{"formula": "RhPtNiAl3", "sg": "P4mm", "xc": "DFT (PBEsol)", "remark": "without LO-TO splitting", "top optical phonon [cm⁻¹]": 374}
{"formula": "cubic Ir₃Si", "sg": "Pm-3m, no. 221", "xc": "DFT (PBEsol)", "volume [Å³ per atom]": 13.6}
{"formula": "tetragonal Hf₂Pd", "sg": "I4/mmm, no. 139", "xc": "PET-MAD-S 1.6 (machine-learned potential)", "volume [Å³ per atom]": 19.3, "lab value": "volume = 19.48 Å³/atom (diffraction)"}
{"formula": "rock-salt BaS", "sg": "Fm-3m", "xc": "DFT-LDA", "bulk modulus [GPa]": 51, "lab value": "bulk modulus = 39.42 GPa (powder)"}